{"formula": "3R-WSe2", "xc": "r²SCAN+rVV10", "hole effective mass m_h* in the (001) plane [m₀]": 0.80, "m*_h,∥c [m₀]": 0.94, "experiment": "WSe2 (1H monolayer, P63/mmc): hole mass 0.4 m_e (monolayer, doped, scanning SET compressibility); WSe2 (monolayer, P63/mmc): hole mass 0.45 m_e (monolayer, temperature dependence of Shubnikov-de Haas oscillation amplitude)"}
{"formula": "monoclinic Zr3Au4Al2", "sg": "C2/m", "xc": "r²SCAN", "Au–Al nearest-neighbor distance [Å]": 2.57, "Zr–Au nearest-neighbor distance [Å]": 2.97, "nearest-neighbour spacing d(Zr–Zr) [Å]": 2.98}
{"formula": "tetragonal TiTa2Nb", "sg": "P4/mmm", "xc": "r²SCAN", "reflectivity at 450 nm [%]": 45, "reflectivity at 550 nm [%]": 40, "reflectivity at 633 nm [%]": 59, "reflectivity at 650 nm [%]": 64}
{"formula": "tetragonal Ho2Pd2In", "sg": "P4/mbm", "xc": "r²SCAN", "nearest-neighbour spacing d(Pd–Pd) [Å]": 2.78, "Ho–Pd nearest-neighbor distance [Å]": 2.82, "Pd–In nearest-neighbor distance [Å]": 3.02}